DFT results

Calculations on Sc6SeS5 [C2/m] with DFT (r2SCAN) yield a particle elongation (Gibbs–Wulff construction) of 1, a flatness of the equilibrium crystal shape of 1, a fractional area of the dominant set of symmetry-equivalent faces on the Wulff polyhedron of 67 %, an average surface energy γ_avg of the Wulff particle of 0.61 J/m^2, a ΔE_f (5 nm particle) of -1.954 eV per atom and a sphericity of the Wulff shape of 0.81. With DFT (r2SCAN), we obtain for Ca2AlTaO6 [P21/c] a calculated density of 5.77 g/cm^3, a signed distance to the hull of all other phases (positive above) of -31 meV per atom and an atomisation energy per atom of 6.64 eV per atom. Calculations on a neutral missing Ti atom in InTiRh2 [I4/mmm] (Ti-rich) with DFT (r2SCAN) yield an energy of formation of 3.00 eV. With DFT (r2SCAN), we obtain for LaRa2SbO6 [Fm-3m] a calculated density of 8.05 g/cm^3, a signed distance to the hull of all other phases (positive above) of -99 meV per atom and an atomisation energy per atom of 5.46 eV per atom. With DFT (r2SCAN), we obtain for the (111) surface of Co2TaGa [Fm-3m] an electron work function of 4.75 eV. Calculations on HfSrGe2O7 [C2] with r2SCAN+rVV10 yield a calculated density of 5.79 g/cm^3, a signed distance to the hull of all other phases (positive above) of 23 meV per atom and an atomisation energy per atom of 6.07 eV per atom. Calculations on anti-K2NiF4-type Sr4P2O with hybrid DFT (HSE06) yield a theoretical E_g (direct) of 1.99 eV. With DD-RSH-CAM with spin-orbit coupling, we obtain for ordered Sc2Te0.5S2.5 [C2] a theoretical band gap of 2.09 eV. Calculations on MoO3 [Pbcn] with HSEsol yield a theoretical E_g (direct) of 2.64 eV and a calculated density of 4.44 g/cm^3. Experimentally, MoO3 (molybdite, orthorhombic, Pnma) has a density of 4.692 g/cm³ (294 K). Experimentally, MoO3 (orthorhombic alpha-MoO3, Pnma) has a smallest direct gap of 3.2 eV (nanostructure, diffuse reflectance spectroscopy). With DFT (r2SCAN), we obtain for ordered Hf0.2Ti0.8N [I4/mmm] a V/N of 10.0 Å³/atom. Calculations on L10 PtCo [P4/mmm] with DFT (r2SCAN) yield a V/N of 13.4 Å³/atom. As measured, it has a volume of 13.34 Å³/atom (diffraction). Calculations on MgBeSn2As4 [I-4] with DD-r2SCANH with spin-orbit coupling yield a theoretical band gap of 1.23 eV. Calculations on Fe2(TeO3)3 [P63/m] with DFT (r2SCAN) yield a max. atomic moment of 3.84 μB, a net magnetization of 0.00 T and a min(E_non-FM) − E_FM of -26 meV per magnetic atom. In the lab, Fe2(TeO3)3 (phase not stated) shows an ordered moment of 4.6 μB (for Fe, helical structure, plane normal along c, neutron diffraction). Calculations on the (010) surface of Cs2GeCl4 [P21212] (another cut) with r2SCAN+rVV10 yield a specific surface energy of 0.17 J/m^2. Calculations on Ta6Zr3C8 [P-31m] with DFT (r2SCAN) yield a calculated density of 11.52 g/cm^3, a signed distance to the hull of all other phases (positive above) of -15 meV per atom, an atomisation energy per atom of 8.25 eV per atom and a DOS at E_F of 0.18 per eV per atom. Calculations on CdLa2O2Se2 [P42/nmc] with hybrid DFT (HSE06) yield a theoretical E_g (direct) of 3.03 eV. In experiments on CdLa2O2Se2 (P42/nmc), the band gap is 3.3 eV (tetragonal, approximate). Calculations on Zn3As2O6 [Pbam] with DFT (r2SCAN) yield a bulk modulus K of 54 GPa. With DFT (r2SCAN), we obtain for KNb8O14 [P2/m] (remark: the magnetic order is undecided) a total magnetic moment per atom of 0.04 μB/atom. With DFT (r2SCAN), we obtain for the (001) surface of Zn10InGa3O16 [P2/m] a specific surface energy of 0.32 J/m^2. Calculations on Sn3In12Zr5 [I4/m] with DFT-LDA yield a bulk modulus K of 96 GPa. Calculations on GaV3C [Cmcm] with DFT (r2SCAN) yield a total magnetic moment per atom of 0.00 μB/atom. With DFT (r2SCAN), we obtain for Cd7Pt3 [Imm2] a V/N of 22.1 Å³/atom. With DFT (r2SCAN), we obtain for barium platinate [Pbca] a bulk modulus K of 78 GPa. Calculations on PdCuO2 [Pmmm] with DFT (r2SCAN) yield a ΔE_f of -0.66 eV per atom. Calculations on Au3Cu6Pt3Y(001) surface [Imm2] with RPBE yield a RPBE adsorption energy of O of 0.56 eV, a CO adsorption energy (RPBE) of -1.36 eV and an E_ads(O) − E_ads(CO) (RPBE) of 1.91 eV. With r2SCAN+U, we obtain for CoLiP2O7(100) surface [P21/c] an adsorption energy of atomic hydrogen on a surface anion of -1.87 eV. Calculations on BeHfTe [P-3m1] with DFT (r2SCAN) yield a bulk modulus K of 46 GPa. Calculations on Re2NbN2(20-23) surface [P63/mmc] with DFT (r2SCAN) yield a specific surface energy of 2.69 J/m^2. With G0W0 from r2SCAN, we obtain for Cs2PtTeO3Cl2 [P-1] a theoretical G0W0 band gap of 3.94 eV. Calculations on a neutral Cu vacancy in Ca3CuAu6Ge4 [Imm2] (Cu-rich) with DFT (r2SCAN) yield an energy of formation of 0.60 eV. Calculations on a missing O atom in cubic yttrium(III) oxide [Ia-3] with the study of a defect in DD-RSH-CAM (on r2SCAN's structures) yield a defect acceptor ionization energy E_A − E_V from DD-RSH-CAM of 6.43 eV, a DD-RSH-CAM energy separation between the deepest defect level and the nearer of the VBM and CBM of 2.98 eV and a DD-RSH-CAM donor ionisation energy E_CBM − E_D of the anion vacancy of 1.90 eV. With r2SCAN+D4, we obtain for vanadia [I4/m] a V/N of 14.8 Å³/atom. Measurements on V2O5 (Pmmn) find a volume of 12.65 Å³/atom (diffraction).